Benchmark for MgCuP (Pnma)

### Lattice thermal conductivity at 300 K
| source | value | notes |
|---|---|---|
| expt. | 2.5 W/(m K) | thermal conductivity, polycrystal, 340 K, less the electrons' part, total conductivity less Wiedemann-Franz part |
| r²SCAN | 2.5 W/(m K) | calculated |